DFT results

hexagonal Ag3Ca3SbPAs in P-6, #174 (under biaxial strain of +1% in the (0001) plane) was studied in SevenNet-0 (machine-learned potential), where its energy relative to the unstrained cell equals 0.953 meV/atom and its mean in-plane stress, positive in tension equals 0.669 GPa.
Within SevenNet-l3i5 (machine-learned potential), SiGeAs2O in P21 (remark: doubtful: it relaxed to a cell whose proportions differ from the given one's by over 8%) is found to have a shear modulus (Hill average) of 11.11 GPa, a Young's modulus (Hill average) of 27.94 GPa, a Poisson's ratio (Hill average) of 0.258, a longitudinal speed of sound in a polycrystal of 2.849 km/s, a transverse speed of sound in a polycrystal of 1.628 km/s and an elastic Debye temperature of 194.8 K.
rhombohedral Sb in R-3m (+2.4% biaxial strain in the (0001) plane) was studied in DFT-LDA, where its energy relative to the unstrained cell equals 10.38 meV/atom and its mean in-plane stress, positive in tension equals 2.369 GPa.
Within DFT-LDA, cubic GaCd3N in Pm-3m, #221 is found to have a density of states within about 0.2 eV of the Fermi level of 0.585 states/eV per atom.
In experiments on K (Im-3m), the C44 is 1.9 GPa (bcc, 298 K), the plasma energy is 3.94 eV (from optical plasma edge, core polarisation neglected) and the Poisson's ratio is 0.35 (bcc, polycrystal, derived from measured elastic moduli). cubic K in Im-3m, #229 was studied in DFT (PBEsol), where its elastic constant C44 equals 2.89 GPa, its Drude plasma energy (mean over directions) equals 4.227 eV, its resistivity times mean free path, ρλ (mean over directions) equals 21.81 10⁻¹⁶ Ω m² and its Poisson's ratio (Hill average) equals 0.345.
Within r2SCAN meta-GGA, trigonal LiNaS2 in P3m1, #156 is found to have a computed smallest direct gap of 1.527 eV.
Within r2SCAN meta-GGA, trigonal AlIn2As3 in P3m1, #156 (fixed In2AlSb3 cell) (remark: without LO-TO splitting) is found to have a highest zone-center phonon frequency of 291 cm⁻¹.
Within SevenNet-l3i5 (machine-learned potential), orthorhombic Cu2BrI in Pmc21, #26 is found to have a lowest optical phonon at the zone centre (negative if imaginary) of 30.40 cm⁻¹.
Within PET-OMat-S (machine-learned potential), hexagonal W4TaN5 in P-6m2, #187 is found to have a lowest optical phonon at the zone centre (negative if imaginary) of 47.22 cm⁻¹.
Within vdW-DF-cx, tetragonal WHfO5 in I4mm, #107 is found to have a volume of 19.2 Å³ per atom.
hexagonal TiSiO4 in P-6m2, #187 (under uniaxial strain of +1% in the [1-100] direction) was studied in DFT-LDA, where its lattice constant a equals 5.587 Å, its lattice constant c equals 8.989 Å, its density equals 1.927 g/cm³, its mean distance to the nearest neighbour equals 1.653 Å, its shortest distance from Ti to its first shell of neighbours equals 1.784 Å and its longest distance from Ti to its first shell of neighbours equals 1.789 Å.
cubic PbZrBa2O6 in Fm-3m, #225 (+1.5% equibiaxial strain in (111), other strain components zero) was studied in DFT (PBEsol), where its mean electron effective mass equals 0.36 electron masses.
A freestanding sheet of Bi3SbS6 was studied in HSE06+D3(BJ), where its computed band gap equals 1.45 eV.
Within DFT (PBE), MoSiC2 in P-4m2 (+3% biaxial strain in the (001) plane, other dimensions held) is found to have a computed band gap of 0.00 eV.
monoclinic Al4PAs2Sb in Pm, #6 was studied in DFT (PBEsol) (remark: doubtful), where its static dielectric constant equals 12.1.
In the lab, unstrained TiO2 (P42/mnm) shows a volume of 10.41 Å³/atom (diffraction). Within GFN1-xTB (tight binding), trigonal TiO2 in P3121, #152 (under biaxial strain of +2% in the (0001) plane) is found to have a volume of 17.3 Å³ per atom.
Experimentally, RhV3 (Pm-3n) has a = 4.784 Å (A15). Within DFT (PBE), A15 RhV3 is found to have a lattice constant a of 4.774 Å, a density of 7.806 g/cm³ and a mean distance to the nearest neighbour of 2.457 Å.
Within MACE-MPA-0 (machine-learned potential), MnVO4 in Cmmm is found to have a bulk modulus of 140 GPa.
Within DFT (PBE), tetragonal BiNi2Er5 in I4/mcm, #140 is found to have a formation energy of -0.47 eV per atom.
Experiment gives unstrained SiC (2H, P63mc) a density of 3.214 g/cm³ (293 K). Experiment gives unstrained SiC (P3m1) a = 3.08, c = 35.277 Å (diffraction). Within DFT (PBE), 14H-SiC in P3m1, #156 (under biaxial strain of +2% in the (0001) plane) is found to have a lattice constant a of 3.162 Å, a lattice constant c of 35.35 Å, a density of 3.046 g/cm³, a mean distance to the nearest neighbour of 1.906 Å, a shortest distance from C to its first shell of neighbours of 1.904 Å and a longest distance from C to its first shell of neighbours of 1.929 Å.
monoclinic HgMgS10 in C2/m, #12 was studied in PBE+D3(BJ), where its mean distance from the Hg site to its 6 nearest neighbours equals 2.822 Å.
Li2MgSi2O6 in R-3 was studied in rigid-ion Morse (force field), where its lowest optical phonon at the zone centre (negative if imaginary) equals 42.20 cm⁻¹.
tetragonal Al2AsP in P-4m2, #115 (under uniaxial strain of -3% in the [001] direction) was studied in DFT-LDA (remark: without LO-TO splitting), where its highest zone-center phonon frequency equals 427 cm⁻¹.
In5ScN6 in P31m was studied in r2SCAN meta-GGA, where its density equals 6.324 g/cm³, its mean distance to the nearest neighbour equals 2.136 Å, its lattice constant a equals 6.131 Å, its lattice constant c equals 5.671 Å and its mean distance from the Sc site to its 4 nearest neighbours equals 2.102 Å.